Computed values

At the DFT (PBEsol) level, a neutral In vacancy in rock-salt InN [Fm-3m] (32-atom cell) (remark: doubtful: the moment doesn't fit the electron count, so bands are partly filled on this k-mesh) shows a total spin magnetic moment of the cell of 2.552 μB and a highest spin moment of any atom of 0.168 μB. According to HSE06@PBE, ZnSiN2 (11-20) [No. 166] (d_slab = 8.5 Å) has a CBM depth below vacuum of 3.59 eV. At the rev-vdW-DF2 level, Se substituting for As (site 4 of 4) in Ga3Al2As4Sb [R3m] (8.33% Se) shows a calculated HOMO-LUMO energy gap ΔEHL of 0.000 eV. At the PBE+D3(BJ) level, a 2D sheet of TiSnS4 [No. 10] (thickness 1 layer) (remark: doubtful) shows an electron work function of 6.30 eV. As measured, Cr2F5 (C2/c) has an ordered moment of 2.66 μB (for Cr, 2 K, neutron powder diffraction). At the PBEsol+U level, Cr2F5 [No. 15] shows a highest spin moment of any atom of 3.772 μB. According to DFT (PBE), Hf3N2 [No. 160] has an a-axis lattice constant of 3.194 angstrom, a lattice constant c of 23.86 angstrom, a ρ_calc of 13.32 g/cm3, a mean nearest-neighbor separation of 2.258 angstrom and a shortest interatomic distance of 2.241 angstrom. At the DFT (PBEsol) level, the (110) surface of Co2Ag [I4/mmm] (7.5 Å film) shows a γ_surf of 1.86 J/m2. When SrHBr (P4/nmm) is measured, the volume is 21.99 Å³/atom (diffraction). At the DFT (r2SCAN) level, SrHBr [P4/nmm] shows a volume per atom of 21.8 Å3/atom. At the HSE03 level, neutral O_i in Pb2TiHfO6 [No. 25] (periodic cell with 30 atoms) shows a calculated largest energy gap near the Fermi level of 2.184 eV and a calculated HOMO-LUMO energy gap ΔEHL of 2.184 eV. According to RPBE, NaFeO2 (11-20) [No. 166] (d_slab = 8.6 Å) has a density of states within about 0.2 eV of the Fermi energy of 0.556 states/eV per atom, a DOS spin polarization near EF of -30.66 % and a highest spin moment of any atom of 2.550 μB. According to PET-OMAD-S (machine-learned potential), LaAlH6 (11-20) [No. 166] (d_slab = 9.7 Å) has a γ_surf of 0.25 J/m2. According to DFT (PBE), AuAg2 (0001) [No. 164] (d_slab = 21.7 Å) has an electron work function of 4.53 eV. At the DFT (PBEsol) level, S_N (site 2 of 2) in Hf5C2N3 [No. 12] (sublattice concentration 1/9) shows a ΔE_sub of 2.06 eV. At the DFT (PBEsol) level, LiY3S3TeSe [No. 174] shows a harmonic mean of the directional hole effective masses of 0.769 mₑ, a highest Gamma-point phonon wavenumber of the calculated cell of 460.0 1/cm and a formation energy referenced to the P-62m phases of LiY3S3Se2 and LiY3S3Te2 of -2.903 meV per atom. According to HSE06@PBE, In2SeS [No. 186] has a calculated band gap Eg of 1.22 eV. At the PBEsol0 level, neutral V_As (site 2 of 2) in Ga3PAs2 [No. 156] (periodic cell with 24 atoms) (remark: doubtful) shows a total spin magnetic moment of the cell of 0.500 μB and a highest spin moment of any atom of 0.056 μB. According to DFT (PBEsol), B_Si in SnGe6Si [No. 156] (sublattice concentration 1/4) (remark: doubtful) has a density of states within about 0.4 eV of the Fermi energy of 0.092 states/eV per atom. According to DFT (PBEsol), Ga7As3PSb3 [No. 1] has a volume per atom of 25.1 Å3/atom. According to DFT (PBE), a 2D sheet of CdHgZn2Cl8 has an ionization energy of 7.57 eV. At the PW91 level, Rh2CoNi2Al5 (100) [No. 12] (d_slab = 17.6 Å) shows an electron work function of 4.12 eV. According to HSE06@PBE, the (11-20) surface of GeSi3 [R3m] (3.9 Å film, hydrogen-capped) has a CBM depth below vacuum of 2.66 eV. According to optB88-vdW, a sheet of ZrSnS4 [P2/m] (1 layer) has an ionization energy of 6.57 eV. At the SevenNet-0 (machine-learned potential) level, RuCoSi2 (100) [No. 4] (d_slab = 4.6 Å) shows a γ_surf of 2.14 J/m2. At the SevenNet-l3i5 (machine-learned potential) level, BaMn2Sb2 [No. 139] (remark: not the ground state) shows a formation energy of -0.35 eV per atom.